Calculated properties

Calculations on GaB₂N₂P in I4̄m2, No. 119 with DFT (PBEsol) yield a v_t (polycrystal) of 6.131 km s⁻¹ and a Debye temperature from elastic constants of 949.4 K.
Calculations on Ga4Al2BP7 in R3m with MS-B86bl (remark: doubtful: it includes the strain energy of another functional's geometry) yield a formation enthalpy of -0.4 eV atom⁻¹.
Calculations on L12 Pt3Ni in Pm-3m (+6.75% shear strain between [110] and [001]) with HSE06 hybrid DFT yield a total magnetic moment per atom of 0.5 Bohr magnetons per atom.
With DFT (PBEsol), we obtain for NaBrCl₂ in R3̄m, No. 166 (remark: doubtful: the cell is unstable against strain in DFT) an elastic stiffness constant C11 of 10.53 GPa, an elastic stiffness constant C12 of 26.74 GPa, an elastic stiffness constant C13 of 11.45 GPa, an elastic stiffness constant C33 of 15.35 GPa and an elastic stiffness constant C44 of 9.28 GPa.
Calculations on Mo₃Ta₂Ti in Cmm2, No. 35 with DFT (PBEsol) yield a formation enthalpy of 0.0 eV atom⁻¹.
With DFT (PBEsol), we obtain for Al₅Ni₄Nb in P4/mmm, No. 123 (remark: without LO-TO splitting) a highest optical phonon frequency at Γ of 361 cm^-1.
Calculations on WVNb in P3̄m1, No. 164 with DFT (PBEsol) yield an electronic density of states near the Fermi level (within about 0.2 eV) of 1.089 states/eV per atom.
With PBE0, we obtain for InAlCu₂SeSTe₂ in P1, No. 1 a calculated band gap of 2.0 eV.
Calculations on Ta₂Te₃Se in P3̄m1, No. 164 with rVV10 yield an electronic density of states near the Fermi level (within about 0.4 eV) of 0.570 states/eV per atom, a polycrystalline shear modulus in the Voigt-Reuss-Hill approximation of 22.29 GPa, an E_VRH of 55.41 GPa, an elastic stiffness constant C11 of 101.2 GPa, an elastic stiffness constant C12 of 20.21 GPa and an elastic stiffness constant C13 of 16.44 GPa.
With DFT (PBEsol), we obtain for Ca4Fe in Pm-3m (remark: without LO-TO splitting) a highest optical phonon frequency at Γ of 214 cm^-1.
Calculations on FeSb2 in I4/mcm with HSE06 hybrid DFT yield an average volume per atom of 21 A^3/atom. When FeSb2 (Pnnm) is measured, the volume is 20.32 Å³/atom (diffraction).
With HSE06 hybrid DFT, we obtain for RhMn in Pm-3m (on the lattice of RhGa) a calculated band gap of 0.0 eV.
With r2SCAN meta-GGA, we obtain for CaTi2O5 in C2 an average volume per atom of 12 A^3/atom.
Calculations on Pt₃Ti₅ in P4̄m2, No. 115 with PET-MAD-S 1.6 (machine-learned potential) yield a formation enthalpy of -0.9 eV atom⁻¹.
With PET-OMat-S (machine-learned potential), we obtain for Y₂MgGeN₄ in I4̄2m, No. 121 a polycrystalline shear modulus in the Voigt-Reuss-Hill approximation of 37.58 GPa, an E_VRH of 101.4 GPa, an elastic stiffness constant C11 of 165.3 GPa, an elastic stiffness constant C12 of 84.46 GPa, an elastic stiffness constant C13 of 99.50 GPa and an elastic stiffness constant C33 of 119.9 GPa.
With optB86b-vdW, we obtain for In₂S in Cmcm, No. 63 an electronic density of states near the Fermi level (within about 0.2 eV) of 0.229 states/eV per atom.
Calculations on Ba₂N₂F in C2/c, No. 15 with HSE06 hybrid DFT yield an average volume per atom of 20 A^3/atom.
With DFT (PBEsol), we obtain for LiAuPtTi in I4̄m2, No. 119 a ν (Hill average) of 0.394, a longitudinal sound speed in the polycrystalline material of 3.901 km s⁻¹, a v_t (polycrystal) of 1.632 km s⁻¹ and a Debye temperature from elastic constants of 223.8 K.
Calculations on Al₃Ni₂Ti in P4/mmm, No. 123 (fixed CoNi₂Al₃ cell) with HSE06 hybrid DFT yield an electronic density of states near the Fermi level (within about 0.2 eV) of 0.261 states/eV per atom.
With PET-OMAD-S (machine-learned potential), we obtain for GaAl₂Zn₆V₃ in C2/m, No. 12 (2 GPa) an average volume per atom of 13 A^3/atom.
Calculations on In3Ga2Sb5 in R3m with DFT (PBEsol) yield an electronic density of states near the Fermi level (within about 0.2 eV) of 0.045 states/eV per atom, a polycrystalline shear modulus in the Voigt-Reuss-Hill approximation of 23.11 GPa, an E_VRH of 59.28 GPa, an elastic stiffness constant C11 of 78.81 GPa, an elastic stiffness constant C12 of 29.94 GPa and an elastic stiffness constant C13 of 25.89 GPa.
With AM05, we obtain for WC-type ZrSe an average volume per atom of 19 A^3/atom.
With r2SCAN+D3(BJ), we obtain for H₂As₂ZrO₆ in P3̄, No. 147 an average volume per atom of 13 A^3/atom.
Calculations on wurtzite CdTe in P63mc (+3% shear strain between [11-20] and [1-100]) with bond-order (force field) yield a wavenumber of the lowest-lying optical phonon at the Brillouin zone centre (negative if imaginary) of 45.94 cm^-1.
With rVV10, we obtain for SrBi2O4 in C2/m (+1.5% biaxial strain in the (100) plane, other dimensions held) (remark: without LO-TO splitting) a highest optical phonon frequency at Γ of 627 cm^-1.
Calculations on TlKRb₂I₄ in P2/m, No. 10 (+2.4% strain along the [100] axis, no transverse cell relaxation) with r2SCAN meta-GGA yield a nearest-neighbor distance averaged over all atoms of 3.606 Å, a shortest Tl–neighbor distance in the first coordination shell of 3.576 Å and a maximum first-shell bond length around thallium of 3.614 Å.
Calculations on Ga₂ZnSiAs₄ in I4̄2m, No. 121 ((100)-plane biaxial strain: -2%) with HSE06 hybrid DFT yield a wavenumber of the lowest-lying optical phonon at the Brillouin zone centre (negative if imaginary) of 78.23 cm^-1.
Calculations on Ta3Ni in Pm-3n (on the lattice of V3Ni) with r2SCAN+rVV10 yield a total magnetic moment per atom of 0.0 Bohr magnetons per atom.
Calculations on In3AlP3As in Amm2 with r2SCAN+D3(BJ)-ATM yield an average volume per atom of 25 A^3/atom.
With DFT (PBEsol), we obtain for NiInF₆ in R3̄, No. 148 (+3% strain along the [0001] axis, no transverse cell relaxation) (remark: doubtful) a wavenumber of the lowest-lying optical phonon at the Brillouin zone centre (negative if imaginary) of -73.33 cm^-1.
With MACE-MPA-0 (machine-learned potential), we obtain for AlIn₄As₅ in I4̄, No. 82 a formation enthalpy of -0.3 eV atom⁻¹.
Calculations on MgBe3Se4 in P63mc with mBEEF (remark: doubtful: it includes the strain energy of another functional's geometry) yield a mixing energy relative to MgSe and BeSe in the P63mc structure of 56.53 meV per atom.